Calculated properties

At the DD-RSH-CAM level, B$_3$P$_2$Sb in Imm2, no. 44 (+1.2% [100] uniaxial strain) shows a computed E$_g$^dir of 1.425 eV.
According to r2SCAN, SrMgPtGe$_2$ in I-4m2, no. 119 ((001) plane strained biaxially by +0.75%) has a cell volume per atom of 20.7 A^3/atom.
According to SevenNet-l3i5 (machine-learned potential), MgZn$_4$S$_4$Te in P1, no. 1 has an aggregate shear-wave velocity V$_S$ of 2.396 km/s and a Debye temperature from elastic constants of 283.3 K.
According to optB88-vdW, Ba$_2$SrSiO$_5$ in I4/mcm, no. 140 has a m$_e$* of 1.22 m0.
According to r2SCAN+SOC, MoPdGe in P-62m, no. 189 has a cell volume per atom of 15.1 A^3/atom.
At the PET-OMAD-S (machine-learned potential) level, Y$_2$SiTe in P4/mmm, no. 123 shows a Voigt–Reuss–Hill shear modulus of 38.06 GPa, a Hill Young's modulus E$_H$ of 95.63 GPa, a single-crystal elastic constant C11 of 108.6 GPa, a single-crystal elastic constant C12 of 71.78 GPa, a single-crystal elastic constant C13 of 11.05 GPa and a single-crystal elastic constant C33 of 184.3 GPa.
According to LDA+U, titanium dioxide (TiO$_2$) in Pna2$_1$, no. 33 (+2% [010] uniaxial strain) has a cell volume per atom of 24.4 A^3/atom. Experimentally, unstrained TiO2 (P42/mnm) has a volume of 10.41 Å³/atom (diffraction).
At the r2SCAN level, Y$_3$Ag in P4/mmm, no. 123 shows a lattice constant a of 3.575 Å, a lattice parameter c of 9.027 Å, a volumetric mass density of 5.391 g/cm³, a mean nearest-neighbour (NN) spacing of 3.246 Å and an average nearest-neighbor distance around Ag (CN = 8) of 3.137 Å.
At the HSE06 level, Ge2Si in I4/mcm shows a heat of formation of 0.55 eV per atom.
At the mBEEF level, Ca$_2$LaNbO$_6$ in R3, no. 146 (at 16 GPa) shows a cell volume per atom of 13.0 A^3/atom.
At the r2SCAN+rVV10 level, BaPdNiSi in R3m, no. 160 shows a cell volume per atom of 20.9 A^3/atom.
According to HSE06, Ti3MoC2N2 in P4mm has a computed VBM–CBM gap of 0.00 eV.
According to PBEsol, MoSi$_3$C$_4$ in P3m1, no. 156 (remark: without LO-TO splitting) has a highest phonon wavenumber at q = 0 (without LO–TO splitting) of 831 cm^-1.
According to B1WC, Pb3Zn2STe4 in Cm has a computed E$_g$^dir of 1.502 eV.
At the AK13 level, Na$_2$TlCl$_3$ in Immm, no. 71 (remark: doubtful) shows a hole effective mass (harmonic mean over directions) of 1.058 m0.
At the LDA level, Ti3Ni2Au3 in P-62m (remark: doubtful: it includes the strain energy of another functional's geometry) shows a heat of formation of -0.48 eV per atom.
According to r2SCAN, SrMg2H6 in P-31m (-0.75% biaxial strain in the (11-20) plane) has a wavenumber of the lowest-lying optical phonon at the Brillouin zone centre (negative if imaginary) of 102.0 cm^-1.
At the PET-OMat-S (machine-learned potential) level, Sc6BiAs2Se3 in C2/m (remark: without LO-TO splitting) shows a highest phonon wavenumber at q = 0 (without LO–TO splitting) of 276 cm^-1.
According to mBJ, AgAlS2 in R-3m has a computed E$_g$^dir of 3.237 eV. In experiments on AgAlS2 (I-42d), the band gap is 3.13 eV (single crystal, room-temperature gap).
At the r2SCAN+D3(BJ) level, MoW$_2$N$_6$ in C222, no. 21 (at 1 GPa) shows a cell volume per atom of 20.3 A^3/atom.
At the PBEsol level, Hf$_2$CrN in Immm, no. 71 (remark: without LO-TO splitting) shows a highest phonon wavenumber at q = 0 (without LO–TO splitting) of 823 cm^-1.
At the r2SCAN+SOC level, LaCu2Ga3 in P6/mmm (-1.6% biaxial strain in the (10-10) plane) shows a computed VBM–CBM gap of 0.00 eV.
At the r2SCAN+D3(BJ) level, Bi$_2$Sb$_2$S$_3$Te$_3$ in R-3m, no. 166 ([1-100], [0001] shear strain component = +4.5%) shows a mean nearest-neighbour (NN) spacing of 2.886 Å, a shortest Te–X distance (X in the first shell) of 2.948 Å and a longest Te–X distance (X = first-shell neighbor) of 3.145 Å.
According to r2SCAN, Al3NPAs in Imm2 has a m$_e$* of 0.22 m0.
At the r2SCAN level, Hf$_2$Pd$_3$Ag in P4mm, no. 99 (+0.5% [001] uniaxial strain) shows a wavenumber of the lowest-lying optical phonon at the Brillouin zone centre (negative if imaginary) of 77.02 cm^-1.
According to r2SCAN, wurtzite InN in P63mc (+3.6% shear strain between [1-100] and [11-20]) has a mean nearest-neighbour (NN) spacing of 2.161 Å, a shortest N–X distance (X in the first shell) of 2.161 Å and a longest N–X distance (X = first-shell neighbor) of 2.173 Å.
At the r2SCAN level, YGe$_2$TaO$_8$ in I-4m2, no. 119 shows a volumetric mass density of 6.336 g/cm³, a mean nearest-neighbour (NN) spacing of 1.815 Å, a lattice constant a of 6.770 Å, a lattice parameter c of 6.211 Å and a ⟨d$_{NN}$⟩ (Y site, 8-fold coordination) of 2.307 Å.
According to HSE06+D3, SrCaBr$_4$ in P2/m, no. 10 has a cell volume per atom of 36.0 A^3/atom.
According to PBEsol, CsKSe in P4/nmm, no. 129 (remark: without LO-TO splitting) has a highest phonon wavenumber at q = 0 (without LO–TO splitting) of 148 cm^-1.
At the LDA level, YNi$_3$Al$_4$ in Im-3m, no. 229 shows a computed VBM–CBM gap of 0.00 eV.
According to HSE06+D3(BJ), tetragonal bismuth oxyiodide has a computed VBM–CBM gap of 2.35 eV. Experiment gives it a band gap of 1.89 eV (298 K, indirect, optical absorption).
At the LDA level, RbKTl$_2$Cl$_4$ in P2/m, no. 10 (remark: doubtful) shows a hole effective mass (harmonic mean over directions) of 1.322 m0.